Crystal & Symmetry & Case & Functional & Remark & Result & lab value \\
\hline
β-FeB & Pnma & - & r2SCAN+D4 & in its own antiferromagnetic order & net magnetization 0.00 μB/atom & saturation moment per atom 0.56 μB (extrapolated to 0 K) \\
spinel Cr2FeS4 & Fd-3m & - & revTPSS & - & average volume per atom 17.2 Å³/atom & volume 17.83 Å³/atom (diffraction) \\
Rh2Sm & Fd-3m & - & HSE06+D3 & - & unit-cell parameter a 7.412 Å & a = 7.505 Å (diffraction) \\
BaSnS2 & P21/c & on the r2SCAN+rVV10 structure & DFT-HSE06 & - & calculated minimum direct band gap 2.55 eV & band gap 2.4 eV (monoclinic) \\
YAg & Pm-3m & - & HSE06+D3 & - & heat of formation -0.33 eV/atom & formation enthalpy -53.6 kJ/mol \\
spinel-type K2ZnC4N4 & - & - & BEEF-vdW & - & average volume per atom 23.5 Å³/atom & volume 22.41 Å³/atom (diffraction) \\
B19 PdTi & - & - & vdW-DF3-opt2 & - & m_spin(Ti) 0.00 μ_B & - \\
Ir2S3 & Pbcn & - & rev-vdW-DF2 & - & unit-cell parameter a 8.502 Å; unit cell dimension b 6.043 Å; c lattice constant 6.176 Å & - \\
mullite-type Fe4Bi2O9 & - & - & revTPSS & - & m_spin(Fe) 3.64 μ_B; m_spin(O) 0.18 μ_B & ordered moment 3.52 μB (single crystal, for Fe, 15 K, single-crystal neutron diffraction) \\
magnetite (Fe3O4) & - & - & DFT-HSE06 & - & average volume per atom 10.6 Å³/atom & volume 10.57 Å³/atom (diffraction) \\
Mn2BaP2 & I4/mmm & - & DFT-r2SCAN & - & average volume per atom 21.3 Å³/atom & volume 21.29 Å³/atom (diffraction) \\
SrHfO3 & Pnma & - & vdW-DF2 & - & heat of formation -3.72 eV/atom & formation enthalpy -1784 kJ/mol (298 K, Kubaschewski's thermochemical tables) \\
sinoite (Si2ON2) & - & - & vdW-DF3-opt2 & - & elastic stiffness coefficient c33 312 GPa; elastic stiffness coefficient c44 134 GPa; elastic stiffness coefficient c66 71.1 GPa & - \\
MnBaO3 & P63mc & - & LAK & in its own antiferromagnetic order & net magnetization 0.00 μB/atom & - \\
Dy3Ga5O12 & Ia-3d & - & revPBE & - & static εr 15.3 & static permittivity 12.36 (two-terminal capacitance at 1 MHz) \\
antifluorite Be2C & - & - & PBE+D3 & - & bulk modulus K 214 GPa & - \\
α-BiB3O6 & C2 & - & PBE0 & - & unit-cell parameter a 6.911 Å; unit cell dimension b 5.385 Å; c lattice constant 6.595 Å; angle β between lattice vectors a and c 105.39 deg & a = 7.12, b = 4.995, c = 6.508 Å (four-circle X-ray diffraction, on the paper's own axes) \\
α-WSi2 & - & - & r2SCAN+D3 & - & bulk modulus K 243 GPa & bulk modulus 222 GPa \\
tetragonal Pb2CsBr5 & - & - & vdW-DF-cx & - & calculated minimum direct band gap 3.23 eV & - \\
Hf3Si2 & P4/mbm & - & rev-vdW-DF2 & - & average volume per atom 17.9 Å³/atom & - \\
CdBiO2Cl & P21/m & structure relaxed with r2SCAN+rVV10 & DD-RSH-CAM with spin-orbit coupling & - & calculated minimum direct band gap 5.04 eV & - \\
rock-salt NbC & - & - & BLYP & - & unit-cell parameter a 4.539 Å & a = 4.47 Å (face centered cubic) \\
A-type Pr2O3 & - & based on the r2SCAN crystal structure & HISS & 4f levels left out & calculated minimum direct band gap 6.23 eV & - \\
Zn2MoO7Se & P21 & - & vdW-DF3-opt2 & - & heat of formation -1.60 eV/atom & - \\
CsLu7Se11 & Cmce & - & optB86b-vdW & - & unit-cell parameter a 15.843 Å; unit cell dimension b 13.837 Å; c lattice constant 19.484 Å & a = 15.849, b = 13.858, c = 19.509 Å (293 K, diffraction, on the paper's own axes) \\
CsSc(SeO3)2 & Pnma & - & r2SCAN0 & - & calculated minimum direct band gap 6.99 eV & optical gap 5.2 eV (298 K, UV-vis diffuse reflectance) \\
rock-salt NbN & - & - & RPBE & - & unit-cell parameter a 4.442 Å & a = 4.388 Å (δ, NaCl type, N-deficient, NbN0.88-NbN0.98) \\
SnMn3 & P63/mmc & - & RPBE & - & unit-cell parameter a 5.621 Å; c lattice constant 4.530 Å & a = 5.66, c = 4.53 Å (hexagonal DO19) \\
CuFeSe2 & P-42m & - & vdW-DF3-opt2 & - & m_spin(Fe) 2.63 μ_B & - \\
C54 TiSi2 & Fddd & - & r2SCAN+rVV10 & - & average volume per atom 13.9 Å³/atom & volume 14.14 Å³/atom (diffraction) \\
CsCl-type MgY & - & - & DFT-r2SCAN & - & average volume per atom 27.8 Å³/atom & volume 27.20 Å³/atom (diffraction) \\
B2 AlRu & Pm-3m & - & OFR2 & - & bulk modulus K 222 GPa & bulk modulus 208 GPa \\